La2NiAl4Ge2 [I4/mmm] (biaxially strained by +2.4% in the (100) plane) was studied in PET-OMat-S (machine-learned potential), where its mean atomic volume equals 21.2 Å3/atom. Within PET-MAD-S 1.6+D3(BJ) (machine-learned potential), Al7P2As3Sb2 [R3m] is found to have a mean atomic volume of 23.6 Å3/atom. YAgAl [P6_3/mmc] was studied in BEEF-vdW, where its mean atomic volume equals 22.0 Å3/atom. Ba2GaAl [R3m] was studied in r2SCAN, where its mean atomic volume equals 40.5 Å3/atom. B11 TiAg (ε_[110] = -1.6%, uniaxial) was studied in EAM (force field), where its mean atomic volume equals 17.7 Å3/atom. Measurements on unstrained TiAg (P4/mmm) find a volume of 17.17 Å³/atom (diffraction). Within PBEsol, CaNiSi2 [Cmcm] is found to have a mean atomic volume of 16.4 Å3/atom. Within HSE06, MnCo2Mg3 [P4/mmm] is found to have a mean atomic volume of 16.9 Å3/atom. C18H10F2N2S4 [P-1] was studied in r²SCAN+D3(BJ), where its mean atomic volume equals 11.1 Å3/atom. Mo3Si5Ge [C2] was studied in HSE12, where its mean atomic volume equals 13.4 Å3/atom. Within PBEsol, CrPt6Cu [I4/mmm] is found to have a mean atomic volume of 14.2 Å3/atom. Mg3Y3PtCu2 [P-62m] (at 2 gigapascals) was studied in r2SCAN, where its mean atomic volume equals 20.8 Å3/atom. Ta5WMo4 [P4/mmm] was studied in GAM, where its mean atomic volume equals 16.9 Å3/atom. Within PBEsol, Ca6W2N6O [R-3] is found to have a mean atomic volume of 16.0 Å3/atom. BaCuTeO6 [P-31m] was studied in PBEsol, where its mean atomic volume equals 15.2 Å3/atom. Within PBEsol, LaBiIn2O6 [P-6m2] is found to have a mean atomic volume of 15.3 Å3/atom. ordered Ba0.75Sr0.25TaIr [I4mm] was studied in SG4, where its mean atomic volume equals 26.1 Å3/atom. C6H5NSe3 [P21/m] (at 1 GPa) was studied in r²SCAN+D3(BJ), where its mean atomic volume equals 14.0 Å3/atom. CaIn2Te4 [I422] was studied in r2SCAN, where its mean atomic volume equals 34.7 Å3/atom. Within vdW-DF-cx, K4OBr2 [I4/mmm] (ε_[110] = +1%, uniaxial) is found to have a mean atomic volume of 31.6 Å3/atom. Measurements on unstrained K4OBr2 (I4/mmm) find a volume of 31.25 Å³/atom (diffraction). Within PBEsol, TlNiGaF6 [P312] is found to have a mean atomic volume of 15.9 Å3/atom. Within PBEsol, B5P2AsSb2 [R3m] (R3m order with 12% unlike pairs) is found to have a mean atomic volume of 14.5 Å3/atom. Within r2SCAN, Au3InSb2 [Cmcm] (ε_[100] = +2%, uniaxial) is found to have a mean atomic volume of 23.4 Å3/atom. Within HSE06, TaWV2C4 [C2/m] is found to have a mean atomic volume of 9.7 Å3/atom. MgFePd6 [Fmm2] was studied in PET-OMat-S (machine-learned potential), where its mean atomic volume equals 15.2 Å3/atom. Within r²SCAN+D3(BJ), 1T-tantalum disulphide (ε_[11-20] = -1%, uniaxial) is found to have a mean atomic volume of 19.2 Å3/atom. Experimentally, unstrained TaS2 (Fmm2) has a volume of 35.06 Å³/atom (diffraction). Within r2SCAN, Sr2ScNbO6 [I4/m] is found to have a mean atomic volume of 13.2 Å3/atom. MgRuCuZn [Pmmm] (biaxially strained by +2.4% in the (001) plane) was studied in vdW-DF2, where its mean atomic volume equals 15.6 Å3/atom. Within rVV10, C2Cl4N3P [Cmcm] (biaxially strained by +0.75% in the (010) plane) is found to have a mean atomic volume of 19.2 Å3/atom. Within HSE06+D3, AsCl3 (butter of arsenic) [R-3] (at 6 gigapascals) is found to have a mean atomic volume of 22.5 Å3/atom. Within PET-OMAD-S (machine-learned potential), D019 MoIr3 (ε_[1-100] = +1.5%, uniaxial) is found to have a mean atomic volume of 14.3 Å3/atom. In experiments on unstrained MoIr3 (P63/mmc), the volume is 14.29 Å³/atom (diffraction). W2O3I2Br2 [P1] was studied in r²SCAN+rVV10, where its mean atomic volume equals 24.5 Å3/atom. Within r²SCAN+rVV10, PbGeBr4 [C2] is found to have a mean atomic volume of 32.8 Å3/atom.